Ni10ZnP3 (P-3m1): calculated and measured properties

### Volume
| source | value | notes |
|---|---|---|
| DFT (r2SCAN) | 10.97 Å³/atom | calculated |
| measured | 11.34 Å³/atom | diffraction |